With PET-OMat-S (machine-learned potential), we obtain for NbNi [Pmma] a volume of 14 Å³/atom.
Calculations on orthorhombic MoWPt$_{4}$ [Pmmn] (superlattice period 2 + 2) with DFT (r2SCAN) yield a volume of 15 Å³/atom.
Calculations on orthorhombic VCrB$_{2}$ [Amm2] (superlattice period 3 + 3) with DFT (r2SCAN) yield a volume of 9 Å³/atom.
With PET-MAD-S 1.6 (machine-learned potential), we obtain for tetragonal BaGa$_{3}$Si [I4mm] a volume of 22 Å³/atom.
With r2SCAN+rVV10, we obtain for 2H-GaAs a volume of 22 Å³/atom. Experimentally, GaAs (F-43m) has a volume of 22.59 Å³/atom (diffraction).
With DFT (r2SCAN), we obtain for cubic RhSbS [P2$_{1}$3] a volume of 19 Å³/atom.
Calculations on orthorhombic Ti$_{3}$SnN [Cmcm] with hybrid DFT (HSE06) yield a volume of 15 Å³/atom.
With DFT (r2SCAN), we obtain for rhombohedral NaTmS$_{2}$ [R$\bar{3}$m] a volume of 22 Å³/atom. In experiments on it, the volume is 21.88 Å³/atom (293 K, diffraction).
With SevenNet-l3i5 (machine-learned potential), we obtain for tetragonal LaYAl$_{2}$O$_{6}$ [P4/mmm] (superlattice period 2 + 2) a volume of 11 Å³/atom.
Calculations on CuHg2BSe2S2 [C2] (1 + 1 superlattice) with DFT (PBEsol) yield a volume of 20 Å³/atom.
With DFT (r2SCAN), we obtain for trigonal Ca$_{2}$Ni$_{3}$CuGe$_{2}$ [P3m1] a volume of 18 Å³/atom.
With hybrid DFT (HSE06), we obtain for orthorhombic TaNbN$_{2}$ [Pbcm] (superlattice period 2 + 2) a volume of 10 Å³/atom.
Calculations on MgHfZrPd [P4mm] with PET-MAD-S 1.6 (machine-learned potential) yield a volume of 20 Å³/atom.
Calculations on orthorhombic ZnSiSbAs [I2$_{1}$2$_{1}$2$_{1}$] (superlattice period 1 + 1) with hybrid DFT (HSE06) yield a volume of 24 Å³/atom.
With DFT (r2SCAN), we obtain for tetragonal In$_{2}$SeS [P4/nmm] (superlattice period 2 + 2) a volume of 24 Å³/atom.
Calculations on orthorhombic In$_{3}$Ga$_{3}$P$_{4}$As$_{2}$ [C222] (superlattice period 1 + 1) with MACE-MPA-0 (machine-learned potential) yield a volume of 25 Å³/atom.